When defect chalcopyrite zinc gallium telluride is calculated with DFT-PBEsol, the electron band mass is 0.33 m₀.

When Lu2CoTiO6 in Fm-3m is calculated with LDA (VWN), the density of states at the Fermi level is 0.251 states/eV per atom, the degree of spin polarisation around EF is 77.54 % and the maximum spin magnetic moment on a single atom is 0.713 Bohr magnetons.

When rhombohedral gallium(III) phosphide in R-3m, no. 166 (at a pressure of 8 GPa) is calculated with MACE-MPA-0 (machine-learned potential), the average volume per atom is 19.0 Å³/atom. In the lab, GaP (F-43m) at ambient pressure shows a volume of 20.24 Å³/atom (diffraction).

When In3As2Sb in P1 (+2.25% biaxial strain in the (010) plane) is calculated with DFT-r2SCAN, the lattice parameter a is 4.365 Å, the cell length b is 7.845 Å, the unit-cell parameter c is 11.96 Å, the theoretical density is 5.390 g/cm3, the mean distance to the closest neighbouring atom is 2.706 Å and the shortest In–neighbor distance in the first coordination shell is 2.676 Å.

We ran DFT-PBEsol on a free-standing 2D crystal of TiSSe and found that its formation enthalpy is -1.24 eV atom⁻¹.

We ran DFT-PBEsol on orthorhombic InGaAsSb in Pmm2, no. 25 (+1.2% isotropic strain within the (100) plane) and found that its energy relative to the unstrained structure is 2.765 meV atom⁻¹ and its average in-plane stress (σxx + σyy)/2 (tensile > 0) is 1.289 GPa.

When tetragonal Ti2Nb2VN5 in I4mm, no. 107 is calculated with PET-OMat-S (machine-learned potential), the average volume per atom is 10.1 Å³/atom.

When orthorhombic Sr2HfZrO6 in Pmm2, no. 25 (at a pressure of 3 GPa) is calculated with DFT-PBEsol, the first-shell O bond distance (max.) is 2.111 Å and the volumetric strain is -1.802 %.

When rhombohedral SrHfH6 in R-3m, no. 166 is calculated with DFT-PBE, the near-Fermi-level density of states (DOS, window half-width ≈ 0.2 eV) is 0.063 states/eV per atom.

We ran PW91 on B2 ruthenium aluminide and found that its average volume per atom is 13.6 Å³/atom. Experimentally, it has a volume of 13.39 Å³/atom (diffraction).

We ran PET-OMat-S (machine-learned potential) on Pt2GeSi in P21/m (+1.5% biaxial strain in the (010) plane, other dimensions held) and found that its energy relative to the unstrained structure is 6.851 meV atom⁻¹ and its average in-plane stress (σxx + σyy)/2 (tensile > 0) is 4.324 GPa.

When gamma-cuprous iodide (-2.25% isotropic strain within the (111) plane) is calculated with DFT-r2SCAN, the mh* (harmonic average over directions) is 0.527 m₀, the energy relative to the unstrained structure is 7.076 meV atom⁻¹ and the average in-plane stress (σxx + σyy)/2 (tensile > 0) is -1.819 GPa. When unstrained CuI (F-43m) is measured, the hole mass is 1.4 m_e (from emission band temperature shift, exciton-electron collision emission).